Computed values

Crystal & Space group & System & experimental value & Functional & Remark & Result \\
\hline
YScInN$_{3}$ & Imm2, orthorhombic & Ge$_{\mathrm{In}}$, substitution level 1/5 & - & DFT-PBE & - & lattice parameter a 3.337 Å; b 4.699 Å; unit cell dimension c 10.01 Å; doped-site bond distance d$_{avg}$, averaged over the 6 nearest neighbours 2.381 Å; ΔV/V (per-atom volumes) -0.282 % \\
Fe$_{3}$Ag & Pm$\bar{3}$m, cubic & - & - & DFT-PBEsol & - & lattice parameter a 3.694 Å \\
Hf$_{4}$WC$_{5}$ & R$\bar{3}$m, rhombohedral & Ti$_{\mathrm{Hf}}$ (site 1 of 2), substitution level 1/12 & - & DFT-PBEsol & - & lattice parameter a 3.203 Å; unit cell dimension c 39.25 Å; doped-site bond distance d$_{avg}$, averaged over the 6 nearest neighbours 2.230 Å; ΔV/V (per-atom volumes) -1.072 % \\
Ba2SrTi3O9 & Pm & - & - & DFT (r2SCAN) & - & lattice parameter a 4.002 Å; b 3.945 Å; unit cell dimension c 12.02 Å \\
MnFeCo & Fmm2, orthorhombic & - & - & DFT-PBEsol & - & lattice parameter a 2.731 Å; b 3.951 Å; unit cell dimension c 11.93 Å; ρ$_{calc}$ 8.755 g/cc; nearest-neighbor distance averaged over all atoms 2.402 Å; shortest interatomic distance 2.402 Å \\
rock-salt PbTe & Fm$\bar{3}$m, cubic & - & a = 6.452 Å (300 K) & DFT-PBEsol & - & lattice parameter a 6.436 Å \\
In$_{3}$GaN$_{4}$ & Pm, monoclinic & - & - & DFT-PBEsol & - & lattice parameter a 5.588 Å; b 3.439 Å; unit cell dimension c 5.991 Å; ρ$_{calc}$ 6.782 g/cc; nearest-neighbor distance averaged over all atoms 2.049 Å; mean separation ⟨d⟩ between indium and its 4 closest neighbors 2.148 Å \\
Si$_{2}$CGe & P3m1, trigonal & As$_{\mathrm{C}}$, substitution level 1/9 & - & DFT-PBEsol & - & lattice parameter a 3.504 Å; unit cell dimension c 5.950 Å; doped-site bond distance d$_{avg}$, averaged over the 4 nearest neighbours 2.452 Å; ΔV/V (per-atom volumes) 4.782 % \\
WMoS$_{4}$ & P$\bar{6}$m2, hexagonal & biaxially strained by +2.25% in the (0001) plane & - & PBE+D3(BJ) & - & lattice parameter a 3.223 Å; unit cell dimension c 12.03 Å \\
Li$_{3}$Cl$_{2}$Br & C2/m, monoclinic & Se$_{\mathrm{Br}}$, substitution level 1/5 & - & DFT (r2SCAN) & - & lattice parameter a 6.387 Å; b 11.23 Å; unit cell dimension c 3.619 Å; doped-site bond distance d$_{avg}$, averaged over the 6 nearest neighbours 2.677 Å; ΔV/V (per-atom volumes) 0.220 % \\
WTi3Te8 & P-6m2 & - & - & rVV10 & - & lattice parameter a 3.759 Å; unit cell dimension c 27.42 Å \\
Heusler Co$_{2}$MnGa & Fm$\bar{3}$m, cubic & - & a = 5.77 Å (L21 full Heusler, 300 K, powder XRD) & DFT-PBEsol & - & lattice parameter a 5.656 Å; ρ$_{calc}$ 8.905 g/cc; nearest-neighbor distance averaged over all atoms 2.449 Å; shortest interatomic distance 2.449 Å \\
Hf$_{2}$ZrTi$_{2}$N$_{5}$ & I4/mmm, tetragonal & O$_{\mathrm{N}}$ (next to 4 Hf, 1 Ti and 1 Zr), x_O = 4% & - & DFT-PBE & - & lattice parameter a 3.153 Å; unit cell dimension c 22.27 Å; doped-site bond distance d$_{avg}$, averaged over the 6 nearest neighbours 2.315 Å; ΔV/V (per-atom volumes) 0.101 % \\
B27 TiSi & - & Nb$_{\mathrm{Ti}}$, x_Nb = 25% & - & DFT-PBE & - & lattice parameter a 6.534 Å; b 3.668 Å; unit cell dimension c 5.027 Å; doped-site bond distance d$_{avg}$, averaged over the 7 nearest neighbours 2.655 Å; ΔV/V (per-atom volumes) 0.907 % \\
FeCoNi$_{2}$ & P4mm, tetragonal & - & - & DFT-PBEsol & - & lattice parameter a 2.449 Å; unit cell dimension c 7.050 Å; ρ$_{calc}$ 9.114 g/cc; nearest-neighbor distance averaged over all atoms 2.438 Å; mean separation ⟨d⟩ between nickel and its 12 closest neighbors 2.458 Å \\
Nb$_{2}$TaCN$_{2}$ & I4mm, tetragonal & S$_{\mathrm{N}}$ (next to 2 Nb and 4 Ta), substitution level 1/10 & - & DFT (r2SCAN) & - & lattice parameter a 3.181 Å; unit cell dimension c 13.43 Å; doped-site bond distance d$_{avg}$, averaged over the 6 nearest neighbours 2.502 Å; ΔV/V (per-atom volumes) 3.215 % \\
ScSi2NbTe8 & Cm & - & - & DFT-PBEsol & - & lattice parameter a 15.79 Å; b 3.812 Å; unit cell dimension c 10.71 Å \\
Be$_{3}$CdO$_{4}$ & Pm, monoclinic & Ag$_{\mathrm{Cd}}$, substitution level 1/4 & - & DFT-PBEsol & - & lattice parameter a 4.524 Å; b 2.807 Å; unit cell dimension c 5.950 Å; doped-site bond distance d$_{avg}$, averaged over the 4 nearest neighbours 2.201 Å; ΔV/V (per-atom volumes) -0.322 % \\
LiGaS$_{2}$ & I$\bar{4}$2d, tetragonal & - & - & DFT-PBE & - & lattice parameter a 5.638 Å; unit cell dimension c 10.45 Å \\
NbW$_{2}$MoSe$_{8}$ & Pmm2, orthorhombic & Sb$_{\mathrm{Se}}$ (next to 2 Nb and 1 W), x_Sb = 12.5% & - & r2SCAN+D3(BJ) & - & lattice parameter a 3.274 Å; b 13.49 Å; unit cell dimension c 5.815 Å; doped-site bond distance d$_{avg}$, averaged over the 3 nearest neighbours 2.884 Å; ΔV/V (per-atom volumes) 2.739 % \\
SnPtS$_{2}$Se$_{2}$ & P3m1, trigonal & Bi$_{\mathrm{Se}}$ (site 1 of 4), substitution level 1/12 & - & r2SCAN+D3(BJ) & - & lattice parameter a 3.701 Å; unit cell dimension c 22.95 Å; doped-site bond distance d$_{avg}$, averaged over the 3 nearest neighbours 2.717 Å; ΔV/V (per-atom volumes) 0.618 % \\
In$_{5}$As$_{4}$Sb & R3m, rhombohedral & - & - & DFT-PBEsol & - & lattice parameter a 4.367 Å; unit cell dimension c 53.56 Å; ρ$_{calc}$ 5.605 g/cc; nearest-neighbor distance averaged over all atoms 2.652 Å; shortest interatomic distance 2.626 Å \\
Ni$_{2}$GeSi & Pmc2$_{1}$, orthorhombic & - & - & DFT-PBEsol & - & lattice parameter a 3.424 Å; b 5.626 Å; unit cell dimension c 5.178 Å; ρ$_{calc}$ 7.261 g/cc; nearest-neighbor distance averaged over all atoms 2.292 Å; shortest interatomic distance 2.268 Å \\
perovskite KNiF3 & Pm-3m & Ba substituting for K, 25% Ba & - & DFT-PBEsol & doubtful: the cells may be in different spin or electronic states, so their differences needn't come from the stated change & lattice parameter a 4.056 Å; doped-site bond distance d$_{avg}$, averaged over the 12 nearest neighbours 2.807 Å; ΔV/V (per-atom volumes) 8.051 % \\